ScAsS₄ in P-1, triclinic by r2SCAN+D3(BJ) (remark: doubtful) => hole mass (harmonic mean over directions) 1.581 m_e
Cu₂GaAlO₄ in I-4, tetragonal by PBEsol+U => volume 11 Å³ per atom
ordered GaTe₀.₅S₀.₅ in P-3m1, trigonal, under +6.75% shear between [1-100] and [0001] by rVV10 => energy relative to the unstrained cell 2.402 meV/atom, shear stress 0.057 GPa
B5N4P in I-4 by HSE06 => theoretical band gap 4.3 eV
LuSi₂ in I4₁/amd, tetragonal by MS0 => volume 18 Å³ per atom; vs experimental value: LuSi2 (P6/mmm): volume 16.44 Å³/atom (diffraction)
Ir₄SeS₃F₄ in R3m, rhombohedral by r2SCAN+D3(BJ) => hole mass (harmonic mean over directions) 1.010 m_e, highest zone-centre vibration of the computed cell 462.3 cm⁻¹, energy of mixing from IrSF and IrSeF in the R3m structure 0.089 meV/atom
NaLaZrO₄ in P4/nmm, tetragonal by PBEsol => volume 15 Å³ per atom
HfNb₂Ti₃N₆ in P312, trigonal, same cell size and shape as HfNb₂Mo₃N₆ by r²SCAN => density of states within about 0.4 eV of the Fermi level 0.501 states/eV per atom
CaZrP in P4/nmm, tetragonal by PET-MAD-S 1.6 (machine-learned potential) (remark: without LO-TO splitting) => highest zone-center phonon 280 cm⁻¹
La₅Ag in P4/mmm, tetragonal by PBEsol => density of states within about 0.2 eV of the Fermi level 1.355 states/eV per atom, shear modulus (Hill average) 19.23 GPa, Young's modulus (Hill average) 47.96 GPa, elastic constant C11 57.52 GPa, elastic constant C12 13.86 GPa, elastic constant C13 24.53 GPa
Ni₂SiO₄ spinel, biaxial ε_∥ = +1.6%, (110) plane by PBEsol => theoretical band gap 0.7 eV
LuAlTa₂O₈ in Imm2, orthorhombic by PET-OMat-S (machine-learned potential) => lowest optical phonon at the zone centre (negative if imaginary) 40.76 cm⁻¹
HfSiGe₂O₈ in Cmmm, orthorhombic by PET-OMAD-S (machine-learned potential) => volume 10 Å³ per atom
AlZrSiN in P6₃mc, hexagonal by MACE-MPA-0 (machine-learned potential) (remark: doubtful: it relaxed to a cell whose proportions differ from the given one's by over 8%) => formation energy -0.3 eV per atom
Ti₃Pd in Cmcm, orthorhombic by optPBE-vdW => density of states within about 0.2 eV of the Fermi level 1.369 states/eV per atom
CsBiS2 in R3m by mTASK => electron effective mass 0.31 electron masses